compound; symmetry; experiment; theory; result
lead metatantalate (PbTa2O6); Pnma, No. 62; -; hybrid DFT (HSE06); calculated direct band gap 3.97 eV
InSiS3; P-31m, No. 162; -; r2SCAN+rVV10; calculated direct band gap 2.38 eV
cobalt gallate (CoGa2O4); Fd-3m, No. 227; -; r2SCANh; "calculated direct band gap 3.17 eV; D_calc 6.06 g/cm³; energy above the lowest-energy combination of other phases -45 meV atom⁻¹"
SrSnS3; Pnma; -; hybrid DFT (HSE06); "calculated direct band gap 1.93 eV; calculated band-gap energy (incl. SOC) 1.61 eV"
NbCuO3; C2/m, No. 12; smallest direct gap = 2.09 eV (powder, diffuse reflectance); hybrid DFT (HSE06); calculated direct band gap 2.25 eV
alpha-bismuth tantalate; -; BiTaO4 (P-1): band gap = 3.06 eV (powder, UV-vis diffuse reflectance); hybrid DFT (HSE06); calculated direct band gap 4.47 eV
CdMg4Te5; I-4, No. 82; -; hybrid DFT (HSE06); calculated direct band gap 2.95 eV
Be2ZnS3; Cc, No. 9; -; hybrid DFT (HSE06); calculated direct band gap 4.34 eV
Ti3Ba2O8; C2/m, No. 12; -; hybrid DFT (HSE06); calculated direct band gap 4.36 eV
Na2PdF5; C2/c; -; hybrid DFT (HSE06); calculated direct band gap 3.28 eV
SrZnFe(PO4)2; P-1; -; hybrid DFT (HSE06); "calculated direct band gap 3.79 eV; D_calc 4.20 g/cm³; energy above the lowest-energy combination of other phases 22 meV atom⁻¹"
Rb3BAs2; C2/c, No. 15; -; hybrid DFT (HSE06); "calculated direct band gap 2.38 eV; calculated band-gap energy (incl. SOC) 1.96 eV"